DFT results

AlB₂Fe₂ (No. 65) by DFT-PBEsol -> average volume per atom 8.9 Å^3/atom; vs expt.: volume = 9.28 Å³/atom (diffraction)
ordered AlAs₀.₄Sb₀.₆ (No. 119), (001) biaxial strain, ε = +0.5% by DFT-HSE06 -> computed minimum direct band gap 1.501 eV